- Ba2Hg3Ga (Pmm2): optB88-vdW calculated electronic band gap 0.0 eV
- SnPdMg$_{5}$ (P4/mmm): HISS calculated electronic band gap 0.0 eV
- SnSi7 (I-42m): PBE0 calculated electronic band gap 1.6 eV
- Sb$_{4}$O$_{2}$S$_{2}$TeSe (Cm), -2% [010] uniaxial strain: r2SCAN+D3(BJ) calculated electronic band gap 0.8 eV
- InPd$_{2}$Zr (P6$_{3}$/mmc): r2SCAN+rVV10 calculated electronic band gap 0.0 eV [lab value: InPd2Zr (Heusler, Fm-3m): band gap = 0 eV (a metal, no gap)]
- CuAuPt$_{4}$ (P4/mmm): HSE06 hybrid DFT calculated electronic band gap 0.0 eV
- paramontroseite VO$_{2}$, (010) plane strained biaxially by -1.2%: r2SCAN+rVV10 calculated electronic band gap 0.0 eV [lab value: unstrained VO2 (phase not stated): band gap = 0.67 eV (semiconducting state, below transition)]
- Ta$_{2}$Ba$_{2}$O$_{7}$ (Imma), sheared by +1.2% between the [001] and [010] axes: evGW0@r2SCAN calculated electronic band gap 4.8 eV
- zincblende CdS (F$\bar{4}$3m), (110) plane strained biaxially by +1%: HSE06 hybrid DFT calculated electronic band gap 1.8 eV [lab value: unstrained CdS (zincblende, F-43m): band gap = 2.4 eV (300 K, direct)]
- AgLa$_{2}$F$_{8}$ (C2/m): DFT-LDA calculated electronic band gap 0.0 eV
- Zn$_{2}$MgO$_{3}$ (I4/mmm): HSE06 hybrid DFT calculated electronic band gap 3.4 eV [lab value: Zn2MgO3 (alloy, P63mc): band gap = 3.99 eV (film, optical transmission)]
- Pb4Cd2Se5Te (P-3m1), +1.5% biaxial strain in the (0001) plane, other dimensions held: DFT-LDA calculated electronic band gap 0.3 eV
- PbSbO$_{2}$I (I4mm): B3PW91 calculated electronic band gap 2.5 eV [lab value: PbSbO2I (alloy, I4/mmm): band gap = 2.48 eV (UV/Vis diffuse reflectance)]
- VHfN$_{2}$ (P$\bar{6}$): rev-vdW-DF2 calculated electronic band gap 0.0 eV
- double perovskite TaAlSr$_{2}$O$_{6}$ (Fm$\bar{3}$m), (110) plane strained biaxially by +2%: HSE06 hybrid DFT calculated electronic band gap 5.0 eV
- Ga4BNP4 (Cm): HISS calculated electronic band gap 1.5 eV
- zincblende AlN, +1.5% uniaxial deformation along [111], cell otherwise fixed: QSGW calculated electronic band gap 5.7 eV [lab value: unstrained AlN (zinc blende, F-43m): band gap = 5.34 eV (indirect)]
- W3V (P4/mmm): TM calculated electronic band gap 0.0 eV
- CoAsTe (Pmn21), on the lattice of IrAsTe: DFT-LDA calculated electronic band gap 0.0 eV
- Ga$_{3}$Sc$_{2}$N$_{5}$ (Imm2), keeping the Sc$_{2}$Al$_{3}$N$_{5}$ lattice: DFT (PBEsol) calculated electronic band gap 2.5 eV
- KCsS (P4/nmm): DFT (PBEsol) calculated electronic band gap 2.4 eV
- WTaSe$_{3}$S (Pm), (001) plane strained biaxially by +1.5%: r2SCAN+D3(BJ) calculated electronic band gap 0.0 eV
- AlYO$_{3}$ (P2$_{1}$/m): optB88-vdW calculated electronic band gap 4.3 eV
- MnNi3Ga2 (P-3m1), -0.75% biaxial strain in the (0001) plane: DFT (PBEsol) calculated electronic band gap 0.0 eV
- AlInAu$_{2}$Te$_{4}$ (I$\bar{4}$), keeping the Ag$_{2}$InAlTe$_{4}$ lattice: HSE06 hybrid DFT calculated electronic band gap 0.5 eV
- V$_{3}$W$_{2}$ (Fmmm): r2SCAN+SOC calculated electronic band gap 0.0 eV
- Zr$_{2}$HfN$_{2}$ (Immm): HISS+SOC calculated electronic band gap 0.0 eV
- Pt$_{3}$Ta (Fmmm): r2SCAN meta-GGA calculated electronic band gap 0.0 eV
- TaPt5 (P2/m): HSE06 hybrid DFT calculated electronic band gap 0.0 eV
- LaHTe$_{2}$ (P2$_{1}$/m): HSE12s calculated electronic band gap 1.9 eV
- 3R-MoS2 (R3m), -2.4% biaxial strain in the (0001) plane: rev-vdW-DF2 calculated electronic band gap 1.0 eV
- SnHgCuNaSe$_{4}$ (I$\bar{4}$): HSE06 hybrid DFT calculated electronic band gap 1.0 eV